C18H10Cl2O2S2 (space group P-1)
functional: HSE06+D3
cell volume per atom: 11.5 Å^3/atom
expt.: volume = 11.20 Å³/atom (130 K, diffraction)